DFT results

TiMoN2 (space group R-3m); PET-OMAD-S (machine-learned potential) (remark: without LO-TO splitting); ω_max(Γ): 585 cm^-1
TiNbC (space group R3m); MACE-MPA-0 (machine-learned potential) (remark: without LO-TO splitting); ω_max(Γ): 564 cm^-1
Zn2SSe (space group P-4m2), -1.5% biaxial strain in the (110) plane; GGA-PBE (remark: without LO-TO splitting); ω_max(Γ): 275 cm^-1
ordered Hf0.5Ti0.5O2 (space group I4_1/amd); GGA-PBEsol (remark: without LO-TO splitting); ω_max(Γ): 915 cm^-1
KAuTe5 (space group Ibam); MACE-MPA-0+D3(BJ) (machine-learned potential) (remark: doubtful: it relaxed to a cell whose proportions differ from the given one's by over 8%; without LO-TO splitting); ω_max(Γ): 161 cm^-1
ScPb2TaO6 (space group Pmm2); GGA-PBEsol (remark: without LO-TO splitting); ω_max(Γ): 741 cm^-1 [measured: ScPb2TaO6 (Fm-3m): highest zone-centre phonon = 830 cm⁻¹ (Raman scattering)]
LiAg2Al (space group P4/mmm), +1.5% biaxial strain in the (001) plane, other dimensions held; GGA-PBE (remark: without LO-TO splitting); ω_max(Γ): 341 cm^-1
ZnSnPAs (space group Pmm2), +1% uniaxial strain along [010], other dimensions held; GGA-PBE (remark: without LO-TO splitting); ω_max(Γ): 296 cm^-1
ordered Hf0.25Ti0.75O2 (space group Immm); MACE-MPA-0 (machine-learned potential) (remark: without LO-TO splitting); ω_max(Γ): 766 cm^-1
CsAu3O2 (space group P-3m1), -2.25% biaxial strain in the (10-10) plane, other dimensions held; GGA-PBE (remark: without LO-TO splitting); ω_max(Γ): 524 cm^-1
MgZnO2 (space group I-42d), +1% biaxial strain in the (100) plane; GGA-PBEsol (remark: without LO-TO splitting); ω_max(Γ): 543 cm^-1
Sc2TaNbO8 (space group P2); GGA-PBEsol (remark: without LO-TO splitting); ω_max(Γ): 814 cm^-1
Sr2PtO2S2 (space group I4/mmm); MACE-MPA-0 (machine-learned potential) (remark: without LO-TO splitting); ω_max(Γ): 329 cm^-1
Si; GGA-PBE (remark: without LO-TO splitting); ω_max(Γ): 502 cm^-1 [measured: highest zone-centre phonon = 520.9 cm⁻¹ (Raman)]
NaNO2 (space group Imm2), +1.6% uniaxial strain along [010], other dimensions held; GGA-PBEsol (remark: without LO-TO splitting); ω_max(Γ): 1334 cm^-1 [measured: unstrained NaNO2 (Imm2): highest zone-centre phonon = 1327 cm⁻¹ (powder, Raman)]
ferroelectric orthorhombic ZrO2, -1.6% uniaxial strain along [001]; GGA-PBE (remark: without LO-TO splitting); ω_max(Γ): 700 cm^-1 [measured: unstrained ZrO2 (monoclinic, P21/c): highest zone-centre phonon = 757 cm⁻¹ (highest Raman-active mode, Raman spectroscopy)]
ordered Zr0.5Ti0.5C (space group C2/m); PET-OMAD-S (machine-learned potential) (remark: without LO-TO splitting); ω_max(Γ): 720 cm^-1
CuI-V, -2% uniaxial strain along [110]; PET-OMAD-S+D3(BJ) (machine-learned potential) (remark: without LO-TO splitting); ω_max(Γ): 178 cm^-1 [measured: unstrained CuI (F-43m): highest zone-centre phonon = 133 cm⁻¹ (single crystal, 80 K, Raman)]
ZrSiSe4 (space group Cmmm); SevenNet-l3i5 (machine-learned potential) (remark: without LO-TO splitting); ω_max(Γ): 347 cm^-1
Sb2SeTe2, two-dimensional structure, +2% biaxial strain in its plane; PET-MAD-S 1.6+D3(BJ) (machine-learned potential) (remark: without LO-TO splitting); ω_max(Γ): 186 cm^-1
4H-Ge; Tersoff (force field) (remark: without LO-TO splitting); ω_max(Γ): 330 cm^-1 [measured: Ge (Fd-3m): highest zone-centre phonon = 300 cm⁻¹ (at room temperature, by Raman spectroscopy, on intrinsic Ge)]
ordered Mg0.25Zn0.75O (space group P3m1), +1% biaxial strain in the (0001) plane; GGA-PBEsol (remark: without LO-TO splitting); ω_max(Γ): 576 cm^-1
ThGa2 (space group P6/mmm); PET-OMat-S (machine-learned potential) (remark: without LO-TO splitting); ω_max(Γ): 256 cm^-1
cubic PbTiO3 (space group Pm-3m), started as Pmmm; GGA-PBEsol (remark: doubtful; without LO-TO splitting); ω_max(Γ): 487 cm^-1 [measured: PbTiO3 (tetragonal perovskite, P4mm): highest zone-centre phonon = 626.8 cm⁻¹ (ceramic, 300 K, unpolarised Raman)]
ordered HgS0.5Se0.5 (space group R3m); PET-OMat-S (machine-learned potential) (remark: without LO-TO splitting); ω_max(Γ): 225 cm^-1
PtAsF, two-dimensional structure, +3% uniaxial strain in its plane, at right angles to a shortest lattice vector, other dimensions held; GGA-PBEsol (remark: without LO-TO splitting); ω_max(Γ): 335 cm^-1
ordered ZrSi0.5Ge0.5 (space group Pmmm); GGA-PBE (remark: without LO-TO splitting); ω_max(Γ): 315 cm^-1
ordered Sn0.25Ge0.75 (space group Cmcm); r2SCAN meta-GGA (remark: without LO-TO splitting); ω_max(Γ): 268 cm^-1
LuAlO3 (space group R32); GGA-PBE (remark: without LO-TO splitting); ω_max(Γ): 674 cm^-1
cubic BaTiO3 (space group Pm-3m); GGA-PBEsol (remark: without LO-TO splitting); ω_max(Γ): 464 cm^-1 [measured: BaTiO3 (P4mm): highest zone-centre phonon = 515 cm⁻¹ (single crystal, Raman)]
ordered In0.5Ga0.5S, two-dimensional structure, on the lattice of InGaSe2; PBE+D3(BJ) (remark: without LO-TO splitting); ω_max(Γ): 297 cm^-1
ScSbSeTe2 (space group P21/m); DFT-LDA (remark: without LO-TO splitting); ω_max(Γ): 254 cm^-1